Computed values

Task: estimate the DFT (r2SCAN) result for α-bismuth tetratitanate.
Answer: atomic volume 12.3 Å³ per atom
Experiment gives it a volume of 12.20 Å³/atom (diffraction).

Q: What does r2SCAN, for the best-conducting or the mean polarisation give for Sc2OsPb [P4/mmm, tetragonal] (remark: above a zero of ε1 at 1.51 eV that is too damped to count)?
A: The ħω_p of the lowest plasmon (most conductive polarisation or polarisation average) is 12.89 eV.

Q: What does DFT (r2SCAN) give for Na3VO4 (sodium orthovanadate) [Pmn21, orthorhombic]?
A: The atomic volume is 14.7 Å³ per atom.

Task: estimate the Eliashberg theory (on r2SCAN's linear response, with PBEsol's spin-orbit correction) result for TaNbCu2Al2 [Amm2, orthorhombic] (spin-orbit: if heavy).
Answer: r2SCAN superconducting transition temperature from isotropic Eliashberg theory including any spin-orbit correction 0.0 K, r2SCAN superconducting critical temperature from the anisotropic Eliashberg equations with any spin–orbit coupling (SOC) correction applied 0.0 K, electron-phonon coupling strength from r²SCAN with any correction for spin-orbit interaction 0.17, logarithmic moment ω_log of the Eliashberg spectral function at the r2SCAN level, after any spin-orbit correction 19.5 meV, r2SCAN electronic specific heat coefficient γ, including any spin-orbit correction 5.37 mJ/(mol K²) and λep⟨(ħω)²⟩ 87.7 meV²

Task: estimate the DFT (r2SCAN) result for K2AgP [Cmcm, orthorhombic].
Answer: enthalpy of formation -0.45 eV per atom

Q: What does DFT (r2SCAN) give for Ti2Co3Sn2 [P-4m2, tetragonal]?
A: The crystal density is 7.93 g/cc, the formation energy ΔEcp relative to the most competing phases is 34 meV atom⁻¹, the cohesive energy Ec is 4.63 eV per atom and the D(EF) is 0.61 per eV per atom.

Task: estimate the r2SCAN+rVV10, from the Fermi surface result for B2 MgRh.
Answer: mean plasma frequency 7.25 eV

Task: estimate the optB86b-vdW result for PdBr [R-3m, rhombohedral].
Answer: enthalpy of formation -0.20 eV per atom

Q: What does hybrid DFT (HSE06) give for ilmenite-type MnGeO3 [R-3]?
A: The calculated direct band gap is 3.65 eV.

Q: What does r2SCAN+rVV10 give for the In3AsSe3(201) surface [Cm, monoclinic]?
A: The surface energy per unit area is 0.55 J/m2.

Q: What does DFT (r2SCAN) give for BaPtTeO6 [P312, trigonal]?
A: The crystal density is 6.62 g/cc, the formation energy ΔEcp relative to the most competing phases is -53 meV atom⁻¹ and the cohesive energy Ec is 4.56 eV per atom.

Q: What does DFT (r2SCAN) give for the Sc2MgO(20-21) surface [P63/mmc, hexagonal]?
A: The surface energy per unit area is 1.15 J/m2.